DFT results

Task: estimate the HSE result for a Cr dopant on a vanadium site (Cr(V)) in calcium metavanadate (C2/m) (8.33% Cr doping) (remark: doubtful).
Answer: theoretical largest E_g near the Fermi energy 3.308 eV

Task: estimate the PBEsol+DMFT result for Al substituting for Fe (site 6 of 6) in Fe11Co (P-6m2) (9.09% Al).
Answer: largest screened d-shell local moment in the paramagnetic phase 1.731 μ_B and largest unscreened (instantaneous) d-shell local moment 2.403 μ_B

Q: What does r²SCAN give for a Pb dopant on a Hf site (Pb(Hf)) (site 2 of 2) in Hf3N7Ti4 (R-3m) (11.1% Pb doping)?
A: The lattice constant a is 3.128 Å, the c-axis lattice parameter is 53.10 Å, the average distance from the dopant site to its 6 nearest neighbors is 2.447 Å and the ΔV/V (per-atom volumes) is 2.638 %.

Q: What does PBE0-1/3 give for Al3As6Ga4Sb (Cm)?
A: The theoretical largest E_g near the Fermi energy is 1.965 eV and the theoretical ε(lowest unoccupied) − ε(highest occupied) is 1.965 eV.

Q: What does LDA give for a two-dimensional crystal of AlAsSSi (P3m1) (2 layers thick)?
A: The hole eff. mass (directional harmonic avg.) is 0.180 m0.

Task: estimate the r²SCAN result for a Pt dopant on a Be site (Pt(Be)) in B3 beryllium selenide (on 1 of 27 sublattice sites) (remark: doubtful).
Answer: ΔE_sub 3.46 eV

Q: What does vdW-DF-C09 give for a Hf dopant on a Ca site (Hf(Ca)) (14-fold site) in Ca3Pd2 (R-3) (on 1 of 18 sublattice sites)?
A: The density of states N(E) averaged over approximately E_F ± 0.4 eV is 0.447 states/eV per atom.

Q: What does HSE12 give for MnMoV2 (Pmma)?
A: The cell volume per atom is 12.8 Å^3/atom.

Q: What does r²SCAN give for AgGaTe2 (P-4m2)?
A: The cell volume per atom is 30.7 Å^3/atom.
Experiment gives AgGaTe2 (I-42d) a volume of 29.51 Å³/atom (diffraction).

Q: What does GGA-PBEsol give for a Na dopant on a Zr site (Na(Zr)) in AgHfZr (I4mm) (on 1 of 9 sublattice sites)?
A: The ΔE_sub is 2.03 eV.

Q: What does MACE-MPA-0 (machine-learned potential) give for Br18Mg3MnSn2 (P-1)?
A: The shear sound speed (polycrystalline) is 1.652 km s⁻¹ and the Debye temperature from elastic constants is 176.2 K.

Task: estimate the LDA result for a neutral Pu vacancy in PuAl3 (Pm-3m) (32-atom cell).
Answer: density of states N(E) averaged over approximately E_F ± 0.4 eV 1.038 states/eV per atom, spin polarisation in the vicinity of the Fermi level -6.95 %, total spin moment per cell 4.033 μ_B and maximum atom-resolved spin moment 4.806 μ_B

Task: estimate the GGA-PBEsol result for a neutral Ti-on-Pt antisite defect (Ti(Pt)) (site 2 of 5) in NbPt12Ti3 (P4/mmm) (32-atom cell, chemical potentials of the pure elements).
Answer: E_f -0.89 eV

Q: What does rVV10 give for a sheet of Sn2PtS5Se (Cm) (1 layer) (remark: doubtful)?
A: The CBM depth below vacuum is 4.96 eV.

Q: What does r²SCAN give for α-V2O5 (Pmmn)?
A: The lattice constant a is 3.541 Å, the b is 11.52 Å and the c-axis lattice parameter is 4.373 Å.
In the lab, it shows a = 11.52 Å (oP14, on the paper's own axes).

Task: estimate the r²SCAN result for hcp silver (P6_3/mmc).
Answer: density of states N(E) averaged over approximately E_F ± 0.4 eV 0.265 states/eV per atom

Q: What does HSE12 give for La2Ni3Si2 (C2/m)?
A: The theoretical bandgap is 0.00 eV.

Task: estimate the HSE12s result for a (100)-oriented surface of SbSiV (P4/nmm) (film thickness 3.5 Å).
Answer: maximum atom-resolved spin moment 2.201 μ_B

Task: estimate the HSE result for a (10-10)-oriented surface of In2TaTi3 (P-3m1) (film thickness 12.1 Å).
Answer: work function Φ 4.00 eV

Task: estimate the LDA result for a Bi dopant on a Sb site (Bi(Sb)) in Ni2SbSn2 (P-1) (on 1 of 6 sublattice sites) (remark: doubtful: it includes the strain energy of another functional's geometry).
Answer: ΔE_sub 0.47 eV

Task: estimate the HSE result for a (100)-oriented surface of Ir2NbSb2Y (Pmn2_1) (film thickness 8.9 Å).
Answer: theoretical minimum direct band gap 0.427 eV

Task: estimate the HSE result for the (110) surface of Y4Au5In (P4/mmm) (7.5 Å film) (remark: doubtful: it includes the strain energy of another functional's geometry).
Answer: γ_surf 0.94 J m-2

Task: estimate the MACE-MPA-0 (machine-learned potential) result for FeNS (Pmn2_1) (remark: doubtful: the cell and its end members may not have kept one structure).
Answer: formation energy referenced to the Pnnm phases of FeN2 and FeS2 319.1 meV atom⁻¹

Q: What does r²SCAN give for Sb substituting for Nb (site 1 of 2) in CoNb3S6 (P6322) (1 in 12) (remark: doubtful: a missing or small moment may come from starting with too little spin, or none)?
A: The lattice constant a is 5.823 Å and the c-axis lattice parameter is 11.71 Å.